compound & space group & system & experiment & functional & remark & result \\
\hline
monoclinic ZnInGaTe$_{4}$ (zinc indium gallium telluride) & C2 & -3% biaxial strain in the (001) plane & - & DFT (r2SCAN) & - & lattice constant a 8.704 Å; lattice constant b 11.98 Å; lattice constant c 6.025 Å; density 5.828 g/cm³; mean distance to the nearest neighbour 2.649 Å; shortest distance from In to its first shell of neighbours 2.780 Å \\
tetragonal AgAlTi$_{2}$O$_{6}$ (silver aluminum titanium oxide) & P4/mmm & - & - & MACE-MPA-0 (machine-learned potential) & - & lowest optical phonon at the zone centre (negative if imaginary) -329.9 cm⁻¹ \\
BeO & P42/mnm & +2% biaxial strain in the (001) plane, other dimensions held & unstrained BeO (wurtzite, P63mc): electronic permittivity 2.95 & DFT (PBEsol) & - & lowest optical phonon at the zone centre (negative if imaginary) 191.2 cm⁻¹; mean electronic relative permittivity 3.051 \\
WSSe & - & 2D sheet & - & DFT (r2SCAN) & - & lowest optical phonon at the zone centre (negative if imaginary) 203.2 cm⁻¹ \\
Sr2RuTaO6 & P4/mmm & +0.8% biaxial strain in the (001) plane & - & DFT (r2SCAN) & - & net moment 0.11 μB per atom \\
14H-carborundum & - & - & SiC (alpha, wurtzite, P63mc): electron mass 0.6 m_e (300 K) & DFT (PBE) & - & mean electron mass 0.47 electron masses \\
trigonal strontium disilicide & P-3m1 & - & SrSi2 (SrSi2 type, P4332): bulk modulus 50.3 GPa & DFT (PBEsol) & - & bulk modulus 59 GPa \\
monoclinic CoPtGeSi & Pm & - & - & SevenNet-l3i5 (machine-learned potential) & - & bulk modulus 155 GPa \\
cubic MgZnAl$_{4}$S$_{8}$ (magnesium zinc aluminum sulfide) & F-43m & on the lattice of MgZnAl4Se8 & - & DFT (PBEsol) & without LO-TO splitting & top optical phonon 354 cm⁻¹ \\
orthorhombic ZrTa$_{2}$VN$_{4}$ (zirconium tantalum vanadium nitride) & Cmmm & at 3 GPa & - & DFT (PBE) & - & net moment 0.03 μB per atom \\
WTiO4 & Cmmm & - & - & PET-OMat-S (machine-learned potential) & doubtful: it relaxed to a cell whose proportions differ from the given one's by over 8% & lowest optical phonon at the zone centre (negative if imaginary) -254.8 cm⁻¹ \\
ZrW4Ti3Si8 & Pm & -1.5% uniaxial strain along [100] & - & MACE-MPA-0 (machine-learned potential) & doubtful: it relaxed to a cell whose proportions differ from the given one's by over 8% & energy relative to the unstrained cell 1.353 meV/atom; uniaxial stress, positive in tension -1.995 GPa \\
monoclinic SnGe$_{2}$Si$_{3}$N$_{8}$ & Pm & at 10 GPa & - & DFT (PBEsol) & - & volume 11.2 Å³ per atom \\
tetragonal In$_{2}$CdSiO$_{6}$ & P4/mmm & - & - & MACE-MPA-0 (machine-learned potential) & - & volume 12.3 Å³ per atom \\
monoclinic ordered In$_{0.75}$Al$_{0.25}$N & Pm & - & - & LAK & - & mean electron mass 0.12 electron masses \\
demicheleite-(Br) (bismuth thiobromide) & - & - & volume 26.00 Å³/atom (diffraction) & CHGNet 0.3.0+D3(BJ) (machine-learned potential) & doubtful: it relaxed to a cell whose proportions differ from the given one's by over 8% & volume 25.2 Å³ per atom \\
fluorite-type magnesium difluoride & Fm-3m & - & MgF2 (P42/mnm): band gap 12.4 eV (reflectance) & GW (G₀W₀@PBE) & - & computed band gap 10.29 eV \\
antiperovskite Co$_{3}$MgC & - & - & - & DFT (PBE) & - & volume 10.7 Å³ per atom \\
LiMnO2 & P-1 & -3% biaxial strain in the (001) plane & - & DFT (PBE) & - & net moment 0.00 μB per atom \\
orthorhombic ZrSi$_{2}$O$_{6}$ & C222 & - & - & DFT (PBE) & - & computed smallest direct gap 5.315 eV \\
hexagonal Al$_{2}$B$_{2}$N$_{3}$Sb & P-6m2 & - & - & rVV10 & - & density of states within about 0.2 eV of the Fermi level 0.521 states/eV per atom \\
cubic Mo$_{4}$GaTe$_{8}$ (molybdenum gallium telluride) & F-43m & - & - & DFT (PBE) & - & computed band gap 0.00 eV \\
trigonal MgCdSSe & P3m1 & +1% uniaxial strain along [1-100] & - & PBE+D4 & - & hole mass (harmonic mean over directions) 0.412 m_e \\
FeO & Fm-3m & +1.5% uniaxial strain along [111] & FeO (Fm-3m): ordered moment 4.03 μB (for Fe, for the composition Fe₀.₉₉O, at 8 K, by neutron diffraction, on a powder) & DFT (r2SCAN) & - & density of states within about 0.2 eV of the Fermi level 0.592 states/eV per atom; mean Fermi velocity 3.234 10⁵ m/s; spin polarisation near the Fermi level -99.96 %; largest spin moment on one atom 3.676 μB \\
CaCuOSe & Cmcm & - & - & WC & - & volume 16.0 Å³ per atom \\
tetragonal indium(II) sulfide & I4/mcm & +1.5% uniaxial strain along [001], other dimensions held & - & DFT (PBE) & - & mean distance to the nearest neighbour 2.737 Å; shortest distance from S to its first shell of neighbours 2.520 Å; longest distance from S to its first shell of neighbours 2.520 Å \\
trigonal AlGaNP & P3m1 & +1.2% uniaxial strain along [11-20] & - & PET-OMat-S (machine-learned potential) & - & lowest optical phonon at the zone centre (negative if imaginary) 108.5 cm⁻¹ \\
tetragonal intermetallic MoFeCuMg & P4mm & - & - & PET-OMat-S (machine-learned potential) & - & bulk modulus 121 GPa \\
tetragonal intermetallic Ru$_{2}$Ni & P4/nmm & -2% biaxial strain in the (100) plane & - & PET-MAD-S 1.6 (machine-learned potential) & - & volume 12.2 Å³ per atom \\
orthorhombic ordered AlP$_{0.25}$As$_{0.75}$ & Amm2 & - & - & SCAN & doubtful: it includes the strain energy of another functional's geometry & energy relative to the I-42m order 2.596 meV/atom \\
orthorhombic MgCd$_{2}$ZnS$_{4}$ (magnesium cadmium zinc sulfide) & Pmmm & - & - & DFT (r2SCAN) & - & volume 18.8 Å³ per atom \\
monoclinic Mg$_{2}$CdZn$_{3}$O$_{6}$ (magnesium cadmium zinc oxide) & Cm & - & - & revPBE & - & energy of formation -1.71 eV per atom \\